How well do first-principles methods describe BiO(IO3) (Pca21)?

Band gap: calculated: mBJ, on the r2SCAN+rVV10 structure 3.40 eV; PBE0 4.52 eV; DFT (PBE) 2.45 eV; DD-r2SCANH with spin-orbit coupling 3.89 eV; RPBE 2.73 eV; r2SCAN, corrected for spin-orbit coupling 2.62 eV; B3LYP, on the r2SCAN+rVV10 structure 3.96 eV; DFT (r2SCAN) 2.89 eV; hybrid DFT (HSE06) 3.60 eV; HLE17, on the r2SCAN+rVV10 structure 2.90 eV; optB88-vdW 2.32 eV; rev-vdW-DF2 2.28 eV; DFT (LDA) 2.18 eV; DFT (PBEsol) 2.25 eV | expt.: 3.27 eV (optical gap, indirect, hydrothermal photocatalyst powder, UV-vis diffuse reflectance Tauc); 3.2 eV (optical gap, powder, indirect, hydrothermal 24 h, 30 nm crystallites, diffuse reflectance Tauc plot); 3.17 eV (optical gap, powder, indirect, hydrothermal 72 h, 52 nm crystallites, diffuse reflectance Tauc plot)
Volume: calculated: PBE0 15.22 Å³/atom; HSE06+D3 14.47 Å³/atom; DFT (LDA) 14.03 Å³/atom; vdW-DF2 16.43 Å³/atom; hybrid DFT (HSE06) 15.13 Å³/atom; rev-vdW-DF2 14.94 Å³/atom; DFT (r2SCAN) 15.07 Å³/atom; B3LYP 16.29 Å³/atom; vdW-DF3-opt2 14.82 Å³/atom; r2SCANh 15 Å³/atom; DFT (PBE) 15.62 Å³/atom; DFT (PBEsol) 14.62 Å³/atom; optB86b-vdW 14.87 Å³/atom; BEEF-vdW 16.01 Å³/atom | expt.: 14.96 Å³/atom (296 K, diffraction)